First-principles data

rVV10 gives Zr2NbSe6 (C2/m) an average volume per atom of 25 Å³/atom.
HSE06 predicts that the (010) surface of V3W2Mo3 (Immm) (8.7 Å film) has a calculated energy gap of 0.0 eV.
SCAN predicts that the (110) surface of Mg2C (Fm-3m) (7.7 Å film) has a calculated energy gap of 0.5 eV.
AM05 predicts that the (100) surface of YZrAs (P4/nmm) (8.1 Å film) has a density of states N(E) averaged over approximately E_F ± 0.2 eV of 1.209 states/eV per atom.
PBEsol+D3(BJ) predicts that the (110) surface of Sr2AgBi (Fm-3m) (14.0 Å film) has a γ_surf of 1.0 J/m².
r2SCAN predicts that a neutral vacant tantalum site in TaIrRhZn (I-4m2) (32-atom cell) has a density of states N(E) averaged over approximately E_F ± 0.4 eV of 0.374 states/eV per atom.
MS-B86bl predicts that the (110) surface of Au3InSb2 (I4/mmm) (11.2 Å film) has an E_vac − E_F of 4.5 eV.
PET-OMat-S (machine-learned potential) gives a neutral vacant rhodium site in Rh4Ni (I4/m) (30-atom cell, Rh-rich) a defect formation enthalpy ΔH_f of 1.8 eV.
HSE06 predicts that a neutral nitrogen interstitial in Ru5CuAl6 (Immm) (24-atom cell) has a density of states N(E) averaged over approximately E_F ± 0.4 eV of 0.200 states/eV per atom.
HSE06 gives substitutional gold on the gallium site (4-fold site) in Sr2ZnGa3Al4 (P-4m2) (1 in 12) a substitution energy of -0.6 eV.
r2SCAN gives In5Cl3I2 (C2/m) a directional harmonic mean hole mass ⟨1/m_h*⟩⁻¹ of 0.372 m_e.
r2SCAN+SOC predicts that the (11-20) surface of AgGaTe2 (R3m) (11.1 Å film) has a γ_surf of 0.1 J/m².
LDA gives the (11-20) surface of Zr2Ni4ZnAl (P-3m1) (10.1 Å film) a density of states N(E) averaged over approximately E_F ± 0.2 eV of 0.718 states/eV per atom.
HSE06 gives substitutional chlorine on the oxygen site (next to 2 Zr) in Ba3Zr2TaO9 (P-3m1) (1 in 18) a density of states N(E) averaged over approximately E_F ± 0.4 eV of 0.195 states/eV per atom.
r2SCAN gives SrIn2S4 (I422) a median optical transition energy E_med of 6.255 eV.
PBEsol predicts that O substituting for B in TiMoB4 (P6/mmm) (1 in 16) has a density of states N(E) averaged over approximately E_F ± 0.4 eV of 0.309 states/eV per atom.
r2SCAN gives the (11-20) surface of Pd2NiAu (R-3m) (9.6 Å film) a γ_surf of 1.6 J/m².
r2SCAN gives the (100) surface of TiTa2NbC4 (I-4m2) (11.0 Å film) a mean NN distance of 2.152 Å, a film thickness (nucleus to nucleus) of 9.004 Å and a minimum distance between any two atoms of 2.066 Å.
HSE06 gives the (110) surface of cubic BaF2 (Fm-3m) (4.3 Å film) a calculated smallest valence-to-conduction band gap at the same k-point of 7.567 eV. Experimentally, bulk BaF2 (Fm-3m) has a smallest direct gap of 11.0 eV (far-UV reflectance).
r2SCAN+rVV10 predicts that the (110) surface of ordered Hg0.5Zn0.5Te (I-42d) (6.7 Å film) has a calculated smallest valence-to-conduction band gap at the same k-point of 1.544 eV.
r2SCAN gives substitutional gallium on the tin site in ScPt2Sn (P63/mmc) (1 in 8) a density of states N(E) averaged over approximately E_F ± 0.4 eV of 0.420 states/eV per atom.
LDA predicts that Y3InO (P63/mmc) has a density of states N(E) averaged over approximately E_F ± 0.4 eV of 0.843 states/eV per atom.
sX-LDA predicts that SbVO4 (I41md) (remark: doubtful) has a calculated width of the largest electronic gap close to E_F of 2.356 eV.
LDA predicts that a neutral K interstitial in K4CdBr6 (R-3c) (44-atom cell, from the pure elements) (remark: doubtful: it includes the strain energy of another functional's geometry) has a defect formation enthalpy ΔH_f of -0.4 eV.